First-principles data

TM predicts that K2NiF4-type barium orthostannate (+1.6% equibiaxial strain in (001)) has an energy relative to the unstrained structure of 4.959 meV/atom and a direction-averaged in-plane stress σ_ip (positive for tension) of 3.028 GPa. PBEsol gives TaSi₄C₅ (Cm) a volume of 10.9 Å³ per atom. PBEsol gives Pd₅Co₄ (I4/mmm) a mass per unit volume of 10.93 g cm⁻³, a ⟨d_NN⟩ of 2.541 angstrom, a lattice constant a of 8.045 angstrom, a unit-cell parameter c of 3.604 angstrom and an average distance from the Pd site to its 12 nearest neighbors of 2.650 angstrom. r²SCAN gives HgP₂ (Pna2₁) a lattice constant a of 9.870 angstrom, a b-axis lattice constant of 5.444 angstrom, a unit-cell parameter c of 5.152 angstrom, a mass per unit volume of 6.299 g cm⁻³, a ⟨d_NN⟩ of 2.287 angstrom and a shortest center-to-vertex distance in the P coordination polyhedron of 2.176 angstrom. optB88-vdW predicts that niobium digermanide (NbGe₂) (I4/mmm) has a bulk elastic modulus of 123 GPa. r2SCAN+D4 predicts that Al₆PAs₅ (C222) (+1.5% equibiaxial strain in (001)) has a calculated direct band gap of 1.632 eV. PET-OMAD-S+D3(BJ) (machine-learned potential) gives gamma-H4NBr (P4/nmm) (remark: without LO-TO splitting) a top zone-centre optical mode of 3109 1/cm. In experiments on H4NBr (phase II, disordered cubic (CsCl type), P-43m), the highest zone-centre phonon is 3135 cm⁻¹ (single crystal, 300 K, F2 N-H stretch (nu3), highest Raman-active fundamental, Raman scattering). r²SCAN predicts that alpha-SnS (Pnma) (at 3 GPa) has a lattice constant a of 11.01 angstrom, a b-axis lattice constant of 3.938 angstrom, a unit-cell parameter c of 4.305 angstrom, a mass per unit volume of 5.367 g cm⁻³, a ⟨d_NN⟩ of 2.621 angstrom and a shortest center-to-vertex distance in the Sn coordination polyhedron of 2.621 angstrom. Measurements on SnS (orthorhombic layered, Pnma) find a = 3.98, b = 4.33, c = 11.18 Å (on the paper's own axes). Measurements on SnS (orthorhombic, Pnma) at ambient pressure find a density of 5.08 g/cm³. r2SCAN+D3(BJ) predicts that CdI2-type zirconium ditelluride ([1-100] axis strained uniaxially by +4.5%) has a lowest optical phonon frequency at Γ (imaginary shown as negative) of 103.4 1/cm. PBEsol gives Al₃PSb₂ (I-4m2) (+1% equibiaxial strain in (110)) a lowest optical phonon frequency at Γ (imaginary shown as negative) of 58.49 1/cm, an orientation-averaged phonon thermal conductivity at 300 K of 22.62 W/m·K, a lattice thermal conductivity perpendicular to the c axis at 300 K of 25.26 W/m·K and a mean κ_lat of the monoisotopic crystal at T = 300 K of 22.96 W/m·K. r2SCANh predicts that zincblende zinc sulfide ([001] axis strained uniaxially by -3%) has a calculated direct band gap of 3.321 eV. When unstrained ZnS (zinc blende, F-43m) is measured, the band gap is 3.7 eV. PBEsol+DMFT predicts that Au₂TiHf (P4mm) has a max. long-lived d moment (PM state) of 0.128 Bohr magnetons, a highest instantaneous on-site magnetic moment of the d electrons of 1.648 Bohr magnetons and a quasiparticle mass renormalisation of 1.092. r²SCAN predicts that PtRb₂Se₂ (Immm) (+3.6% equibiaxial strain in (100)) has an energy relative to the unstrained structure of 12.88 meV/atom and a direction-averaged in-plane stress σ_ip (positive for tension) of 1.811 GPa. PBEsol predicts that Ga₅P₃Sb₂ (R3m) ([11-20] axis strained uniaxially by +1.6%) has an energy relative to the unstrained structure of 1.758 meV/atom and a σ (uniaxial, tension positive) of 1.464 GPa. PBEsol gives NiRhAl2 (Fm-3m) a formation enthalpy of -0.83 eV per atom. r2SCAN+SOC gives Mo₃Nb₃Ge₂Si (P-62m) a volume of 15.7 Å³ per atom. optB86b-vdW gives Sn₄GaZnRh₆ (P6/mmm) (remark: doubtful: it includes the strain energy of another functional's geometry) a formation enthalpy of -0.34 eV per atom. MS0 gives FeLaGe₃ (I4mm) a density of electronic states g(E) within roughly 0.2 eV on either side of the Fermi level of 0.443 states/eV per atom. LDA predicts that L10 RhV has a volume of 12.9 Å³ per atom. Measurements on RhV (P4/mmm) find a volume of 13.58 Å³/atom (diffraction). HSE06 predicts that MgAlGaSnAs4 (I-4) (remark: without LO-TO splitting) has a top zone-centre optical mode of 338 1/cm. r²SCAN gives CaLi₂Na₂P₂ (R-3m) a lowest optical phonon frequency at Γ (imaginary shown as negative) of 133.5 1/cm, a mean high-frequency relative permittivity of 6.517 and a directionally averaged long-wavelength refractive index of 2.553. PBEsol predicts that BiAl₂NaO₆ (R3) (remark: doubtful) has a harmonic mean of the directional hole effective masses of 2.959 mₑ. PBEsol predicts that HfRhPdZn (I-4m2) has a bulk elastic modulus of 188 GPa. PBEsol gives InGaZnO4 (R3m) a calculated band gap E_g of 1.17 eV. Experimentally, InGaZnO4 (R-3m) has a band gap of 3.27 eV (powder, optical gap).